When rhombohedral BiZn$_8$Sc$_{15}$O$_{32}$ (R-3m, #166) is calculated with HSE, the computed bandgap is 3.43 eV. When Hf4N3 (R3m) is calculated with OFR2 (remark: the magnetic order is undecided), the net magnetization is 0.09 μB/atom. We ran r2SCAN+D4 on trigonal Ga$_2$GeTe$_2$ (P3m1, #156) and found that its formation energy is -0.34 eV atom⁻¹. When trigonal SrAg$_2$Se$_2$ (P-3m1, #164) is calculated with r2SCAN+rVV10, the formation energy is -1.02 eV atom⁻¹. When Co3Pt2Ga8 (Cmmm) is calculated with GGA-PBEsol, the compression modulus is 151 GPa. We ran GW (G0W0@r2SCAN) on orthorhombic Mg$_2$PN$_3$ (Cmc2$_1$, #36) and found that its computed bandgap is 5.82 eV. In experiments on it, the band gap is 5.0 eV (powder, diffuse reflectance). When interstitial Cu in Zr3SnO8 (P-43m) is calculated with the study of a defect (r2SCAN, against HSE06's band edges), the defect formation energy for a midgap Fermi level, minimized over the allowed atomic chemical potentials is 3.06 eV and the copper interstitial defect formation energy relative to the pure element, with the Fermi level at midgap is 3.06 eV. We ran rev-vdW-DF2 on monoclinic InGaTe (P2$_1$/m, #11) and found that its net magnetization is 0.00 μB/atom. When tetragonal Ba$_2$AgScO$_4$ (P4/mmm, #123) is calculated with r²SCAN, the hydrogenic donor binding energy is 133.3 meV, the orbit radius of a donor electron in the hydrogenic model is 3.4 angstrom and the static relative permittivity ε$_r$ screening a point charge is 18.1. When orthorhombic Sr$_{10}$Fe$_{10}$O$_{27}$ (Pmm2, #25) is calculated with r²SCAN (remark: the magnetic order is undecided), the largest local moment is 3.62 μB, the μ_0M_s is 0.00 T, the Fermi-level spin polarization magnitude is 0.00 % and the E(lowest non-FM order) − E(FM) is -28 meV per magnetic atom. When tetragonal ZrGeTe (P4/nmm, #129) is calculated with r²SCAN, the ρ is 6.76 g/cc, the E$_{compound}$ − E$_{competing}$ phases is -49 meV atom⁻¹, the crystal binding energy relative to isolated atoms is 4.84 eV atom⁻¹ and the electronic DOS g(E$_F$) is 0.22 per eV per atom. Experiment gives it a density of 7.51 g/cm³ (tetragonal, directly measured, not X-ray). When Dy3Cu4Sn4 (Immm) is calculated with r²SCAN, the ρ is 9.00 g/cc, the E$_{compound}$ − E$_{competing}$ phases is -10 meV atom⁻¹ and the electronic DOS g(E$_F$) is 0.19 per eV per atom. When tetragonal Rh$_2$HfSn (I4/mmm, #139) is calculated with r²SCAN, the ρ is 12.52 g/cc, the E$_{compound}$ − E$_{competing}$ phases is 3 meV atom⁻¹, the crystal binding energy relative to isolated atoms is 5.96 eV atom⁻¹ and the electronic DOS g(E$_F$) is 0.30 per eV per atom. We ran r2SCAN+rVV10 on the (100) surface of HfTaSe4 (C2/m) and found that its work function φ is 4.99 eV. We ran the study of doping limits (r2SCAN, against HSE06's band edges) on orthorhombic BaCu$_2$Te$_2$ (Pnma, #62) and found that its n-type dopability limit below the conduction-band minimum (CBM) is 1.10 eV and its E$_F$ − E$_V$ at the p-type doping limit is -0.56 eV. When hexagonal Sc$_2$TlP (P6$_3$/mmc, #194) is calculated with r2SCAN+rVV10, the ρ is 6.19 g/cc, the E$_{compound}$ − E$_{competing}$ phases is 3 meV atom⁻¹, the crystal binding energy relative to isolated atoms is 4.62 eV atom⁻¹ and the electronic DOS g(E$_F$) is 0.61 per eV per atom.